Calculated properties

PBEsol predicts that ErNi2Si2 (I4/mmm) (+3% biaxial strain in the (100) plane, other dimensions held) (remark: doubtful: the run may have ended in a false, metastable or unconverged electronic or spin state) has an average DOS within approximately ±0.2 eV of the Fermi level of 3.705 states/eV per atom, a spin polarisation in the vicinity of the Fermi level of -81.69 %, a largest local magnetic moment (spin contribution) of 2.495 μB and a strain energy of 90.67 meV atom⁻¹.
PBE gives Cd5SSe4 (R-3m) (remark: doubtful) an average DOS within approximately ±0.2 eV of the Fermi level of 0.163 states/eV per atom.
Measurements on unstrained La2CoO4 (Cmce) find an ordered moment of 2.9 μB (for Co). PBE gives tetragonal La2CoO4 (#139) (under uniaxial strain of +2% in the [100] direction, other dimensions fixed) an average DOS within approximately ±0.2 eV of the Fermi level of 0.448 states/eV per atom and a largest local magnetic moment (spin contribution) of 1.812 μB.
PBEsol gives tetragonal CoFePdNi5 (#123) an average DOS within approximately ±0.2 eV of the Fermi level of 1.305 states/eV per atom, a spin polarisation in the vicinity of the Fermi level of -76.96 % and a largest local magnetic moment (spin contribution) of 2.915 μB.
WC gives hcp Sn an average DOS within approximately ±0.2 eV of the Fermi level of 0.503 states/eV per atom.
Experiment gives CoPt (P4/mmm) an ordered moment of 1.7 μB (for Co, on a powder). SCAN gives cubic CoPt (#221) an average DOS within approximately ±0.2 eV of the Fermi level of 0.684 states/eV per atom, an average band velocity magnitude at EF of 4.844 10⁵ m/s, a spin polarisation in the vicinity of the Fermi level of -72.42 % and a largest local magnetic moment (spin contribution) of 2.147 μB.
LDA gives cubic Cu (#227) (remark: doubtful) an average DOS within approximately ±0.2 eV of the Fermi level of 0.311 states/eV per atom.
r2SCAN gives cubic LiIn3 (#221) an average DOS within approximately ±0.2 eV of the Fermi level of 0.385 states/eV per atom.
revPBE gives orthorhombic TaSi3Ge4 (#38) an average DOS within approximately ±0.2 eV of the Fermi level of 0.339 states/eV per atom.
PBEsol gives NbWAs2P2 (Cm) (-3% uniaxial strain along [001]) an average DOS within approximately ±0.2 eV of the Fermi level of 0.448 states/eV per atom, a strain energy of 10.08 meV atom⁻¹ and a tension-positive uniaxial stress of -6.548 GPa.
WC gives KBiO2 (P63/mmc) (remark: doubtful) an average DOS within approximately ±0.2 eV of the Fermi level of 0.073 states/eV per atom.
PBEsol predicts that Co5NiSi3 (Amm2) (on the lattice of Pt5NiSi3) has an average DOS within approximately ±0.2 eV of the Fermi level of 1.230 states/eV per atom, a spin polarisation in the vicinity of the Fermi level of -74.73 % and a largest local magnetic moment (spin contribution) of 1.390 μB.
WC predicts that AuCu I has an average DOS within approximately ±0.2 eV of the Fermi level of 0.286 states/eV per atom, a direction-averaged ωp of 7.974 eV, an unscreened plasma energy in the basal plane of 7.902 eV, a Drude plasma energy ħω_p along the c axis of 8.116 eV, an orientation-averaged ρλ product of 8.660 10⁻¹⁶ Ω m² and a resistivity–mean free path product in the basal plane of 8.452 10⁻¹⁶ Ω m².
r²SCAN+D4 gives orthorhombic CuSiO3 (#31) (at a pressure of 0.5 GPa) an average DOS within approximately ±0.2 eV of the Fermi level of 0.293 states/eV per atom.
PBE predicts that tetragonal BaMnPBi (#139) (under uniaxial strain of -4.5% in the [001] direction, other dimensions fixed) (remark: not the ground state) has an average DOS within approximately ±0.2 eV of the Fermi level of 0.733 states/eV per atom, a spin polarisation in the vicinity of the Fermi level of -20.92 %, a largest local magnetic moment (spin contribution) of 3.297 μB, a strain energy of 13.54 meV atom⁻¹ and a tension-positive uniaxial stress of -3.350 GPa.
rev-vdW-DF2 predicts that tetragonal Pb2CuO2Cl2 (#139) (at the lattice parameters of Ca2CuO2Cl2) has an average DOS within approximately ±0.2 eV of the Fermi level of 0.132 states/eV per atom.
rev-vdW-DF2 predicts that monoclinic TaMoSe4 (#10) (at a pressure of 1.5 GPa) has an average DOS within approximately ±0.2 eV of the Fermi level of 0.534 states/eV per atom.
Measurements on Co (P63/mmc) find a shear modulus of 76.3 GPa, a Young's modulus of 213 GPa and a C11 of 306.3 GPa (hexagonal, single crystal, 298 K). PBEsol gives hcp Co an average DOS within approximately ±0.2 eV of the Fermi level of 0.833 states/eV per atom, an average band velocity magnitude at EF of 3.802 10⁵ m/s, a spin polarisation in the vicinity of the Fermi level of -60.61 %, a Hill-averaged shear modulus GH of 122.9 GPa, a Young's modulus (Voigt–Reuss–Hill average) of 315.8 GPa and an elastic stiffness constant C11 of 417.8 GPa.
PBEsol gives trigonal Cd3PSb (#156) (at a pressure of 2 GPa) an average DOS within approximately ±0.2 eV of the Fermi level of 0.273 states/eV per atom.
PBE gives Ni2Cu3 (C2/m) (+0.75% biaxial strain in the (100) plane) (remark: doubtful) an average DOS within approximately ±0.2 eV of the Fermi level of 0.780 states/eV per atom.
PBE gives hexagonal WC (P-6m2) (-1% biaxial strain in the (0001) plane) an average DOS within approximately ±0.2 eV of the Fermi level of 0.137 states/eV per atom, a strain energy of 5.942 meV atom⁻¹ and a mean in-plane normal stress in the tension-positive convention of -9.095 GPa.
WC predicts that TiNi2AuZn2 (P4mm) (-2.4% biaxial strain in the (100) plane, other dimensions held) has an average DOS within approximately ±0.2 eV of the Fermi level of 0.703 states/eV per atom.
r2SCAN predicts that monoclinic PtCo2Pd5 (#6) has an average DOS within approximately ±0.2 eV of the Fermi level of 0.840 states/eV per atom, a spin polarisation in the vicinity of the Fermi level of -60.93 % and a largest local magnetic moment (spin contribution) of 2.196 μB.
PBEsol predicts that tetragonal ZrCd2 (#139) has an average DOS within approximately ±0.2 eV of the Fermi level of 0.631 states/eV per atom and an average band velocity magnitude at EF of 5.449 10⁵ m/s.